First-principles data

| Crystal | Space group | Case | measured | Method | Remark | Result |
|---|---|---|---|---|---|---|
| FeRuP | P4/nmm | - | - | r2SCAN | - | fastest magnon speed 21 km/s |
| CoAuSb2 | P-3m1 | - | - | r2SCAN | - | field gradient Vzz (Au) -18.8 ×10²¹ V/m²; field gradient's asymmetry (Au) 0.00 |
| C12H16CaK2N12O16 | C2/m | S substitutional on N (S_N), 4g site at fractional coordinates 0, 0.15, 0, in equilibrium with the competing phases the host would decompose into | - | r2SCAN+rVV10 with HSE06 band edges | further charges may be stable | formation energy with Fermi level at valence band top (charge +1) -0.16 eV |
| HgCrF6 | P-1 | - | - | r2SCAN+U | - | energy above hull 0.0 meV/atom; density 5.59 g/cm³; formation energy with spin-orbit coupling -2.258 eV/atom |
| La4N2Se3 | C2/c | Se-on-N antisite defect (Se_N), at the chemical potential limit most favorable to the defect | - | r2SCAN+rVV10 with HSE06 band edges | further charges may be stable | formation energy with Fermi level at valence band top (charge +1) -0.34 eV; formation energy with Fermi level at valence band top (charge 0) 2.01 eV |
| Sr2MgTcO6 | Fm-3m | - | - | r2SCAN | - | spin wave stiffness 707 meV Å²; exchange stiffness 2.3 pJ/m |
| MnRhCu2 | P4/mmm | - | - | r2SCAN + spin-orbit coupling | - | orbital moments (spins along c, Mn) 0.024 μB; orbital moments (spins along a, Mn) 0.015 μB; orbital moments (spins along a, Rh) -0.008 μB |
| MgNi4Cu | F-43m | - | - | r2SCAN | - | Curie temperature 150 K; magnon bandwidth 569 meV |
| LaHfAuAs3 | P21/m | - | - | r2SCAN | - | field gradient's asymmetry (Hf) 0.74 |
| BaNiBiAs | P4/nmm | - | - | r2SCAN+rVV10 | - | daylight through a 10 nm film 49 % |
| SrCo4Zn8 | I4/mmm | - | - | r2SCAN + spin-orbit coupling | - | magnetic anisotropy constant 0.27 MJ/m³; magnetic anisotropy energy 0.080 meV per magnetic atom; magnetic anisotropy field 2.0 T; magnetic hardness parameter 1.75; bound on the energy product 22 kJ/m³ |
| BaCaFe4O8 | P-31m | - | - | r2SCAN + spin-orbit coupling | - | magnetic anisotropy constant 0.11 MJ/m³; magnetic anisotropy energy 0.034 meV per magnetic atom |
| BaCaAg2Au2 | P-3m1 | 197Au Mössbauer spectroscopy | - | r2SCAN | - | quadrupole splitting (Au) 1.91 mm/s; field gradient Vzz (Au) 18.0 ×10²¹ V/m²; field gradient's asymmetry (Au) 0.00 |
| HgAsBr | P2_1/m | - | - | r2SCAN+rVV10 | - | field gradient Vzz (Hg) -33.6 ×10²¹ V/m²; field gradient's asymmetry (Hg) 0.43; quadrupole coupling size (Hg) 314 MHz; highest NQR line (Hg) 162 MHz |
| CePuAs2 | P4/mmm | - | - | r2SCAN+rVV10 | - | mean Bader basin volume (Ce) 21.3 Å³; mean Bader basin volume (Pu) 22.5 Å³; mean Bader basin volume (As) 31.9 Å³ |
| V5Cr4Ir | P4/mmm | - | - | r2SCAN | - | field gradient Vzz (Ir) -11.1 ×10²¹ V/m²; field gradient's asymmetry (Ir) 0.00; quadrupole coupling size (Ir) 219 MHz; highest NQR line (Ir) 109 MHz |
| Ba2Ag2CoO2Se2 | I4/mmm | - | - | r2SCAN shifted to the HSE06 gap | - | refractive index at 589 nm (across c) 2.68; refractive index at 589 nm (along c) 2.93 |
| V2WI12 | C2/m | - | - | r2SCAN | - | Curie temperature 31 K; mean field temperature 94 K; Curie Weiss temperature 94 K; magnon bandwidth 55 meV; spin wave stiffness 15 meV Å²; exchange stiffness 0.04 pJ/m |
| C13H22SSi2 | P-1 | - | - | r2SCAN+rVV10 | - | mean Bader charge (H) 0.02 e |
| PdPt2F9 | C2 | - | - | r2SCAN | - | magnetic moment 0.1 μB per atom |
| C10H10N4O2 | P-1 | - | - | r2SCAN+rVV10 shifted to the HSE06 gap | - | Abbe number 8.2 |
| Pd2Pt4Au | C2/m | - | - | r2SCAN | - | quadrupole coupling size (Au) 22.3 MHz; highest NQR line (Au) 11.1 MHz |
| BaCu2GeS4 | P3121 | on the r2SCAN structure | band gap = 2.47 eV (powder) | G₀W₀@PBE | - | theoretical least direct gap 2.29 eV |
| diamond (C) | - | As–Ge complex (As_C–Ge_C) | - | r2SCAN | As_C–Ge_C(-1) is lower with its parts further apart | transition level above valence band (0/-1) 4.63 eV |
| wurtzite AlSb | - | Mn substitutional on Al (Mn_Al), at the chemical potential limit most favorable to the defect | - | r2SCAN+rVV10 with HSE06 band edges | further charges may be stable | formation energy with Fermi level at valence band top (charge 0) 1.25 eV; formation energy with Fermi level at valence band top (charge -1) 1.34 eV |
| Heusler Ru2CrGe | - | - | - | r2SCAN + spin-orbit coupling | - | orbital moments (spins along c, Cr) -0.004 μB; orbital moments (spins along a, Cr) -0.004 μB |
| C10H16Cl5Cu3N4Se2 | C2/c | - | - | r2SCAN+rVV10 shifted to the HSE06 gap | - | direct absorption at 589 nm 23 per μm |
| K2AmTeO6 | Fm-3m | - | - | r2SCAN | - | electrons per atom (filled shells, Te 5s) 0.7; band centre from the valence band top (filled shells, Te 5s) -9.53 eV; electrons per atom (filled shells, Te 5p) 1.2; band centre from the valence band top (filled shells, Te 5p) -5.66 eV; electrons per atom (filled shells, O 2p) 4.9; band centre from the valence band top (filled shells, O 2p) -2.55 eV |
| orthorhombic LaYO3 | Pnma | - | - | GW (G₀W₀@r2SCAN) | - | theoretical band gap 6.9 eV |
| Pu2Au3Al4Si2 | Cmmm | - | - | r2SCAN | - | field gradient's asymmetry (Si) 0.16 |
| epsilon-Bi2O3 | Pccn | C substitutional on O (C_O), Wyckoff 8e, fractional coordinates (0.13, 0.06, 0.83), defect formation energy minimized over allowed chemical potentials | - | r2SCAN with HSE06 band edges | further charges may be stable | formation energy with Fermi level at valence band top (charge +2) 0.27 eV |
| Dy3ReO7 | C2221 | - | - | r2SCAN | - | Neel temperature without 4f moments 55 K; mean field temperature without 4f moments 123 K; Curie Weiss temperature without 4f moments -96 K; magnon bandwidth 38 meV; fastest magnon speed 19 km/s; slowest magnon speed 5.8 km/s |